CuSO4 (F-43m, cubic) (at 1.5 GPa) was studied in DFT (r2SCAN), where its mean density of states in a window of roughly ±0.2 eV centred on EF equals 0.831 states/eV per atom, its spin polarisation in the vicinity of the Fermi level equals -100 % and its maximum local spin moment equals 0.676 μ_B. As measured, CuSO4 (Pnma) at ambient pressure has an ordered moment of 1 μB (powder, for Cu, neutron diffraction).
Within DFT (PBE), C15 ZrCo2 (Fd-3m, cubic) is found to have a mean density of states in a window of roughly ±0.2 eV centred on EF of 1.305 states/eV per atom.
Within DFT (PBE), Rb2Sn2H5Br (P4/mmm, tetragonal) (remark: doubtful) is found to have a mean density of states in a window of roughly ±0.2 eV centred on EF of 0.069 states/eV per atom.
Within DFT (PBEsol), Nb3Mo3C4 (P4mm) (at 7.5 GPa) is found to have a mean density of states in a window of roughly ±0.2 eV centred on EF of 0.467 states/eV per atom.
LaNi2Si2 (I4/mmm, tetragonal) was studied in DFT (r2SCAN), where its mean density of states in a window of roughly ±0.2 eV centred on EF equals 0.741 states/eV per atom.
VPtSe2Te2 (P3m1, trigonal) (on the lattice of TaPtSe2Te2) was studied in rev-vdW-DF2, where its mean density of states in a window of roughly ±0.2 eV centred on EF equals 0.550 states/eV per atom, its spin polarisation in the vicinity of the Fermi level equals 63.07 % and its maximum local spin moment equals 1.396 μ_B.
Within DFT (PBE), FeNiB2 (Pmn21, orthorhombic) (+2.4% biaxial strain in the (001) plane, other dimensions held) (remark: doubtful) is found to have a mean density of states in a window of roughly ±0.2 eV centred on EF of 0.408 states/eV per atom.
Mg7Ta (Fm-3m, cubic) was studied in r2SCAN+rVV10 (remark: doubtful), where its mean density of states in a window of roughly ±0.2 eV centred on EF equals 0.336 states/eV per atom.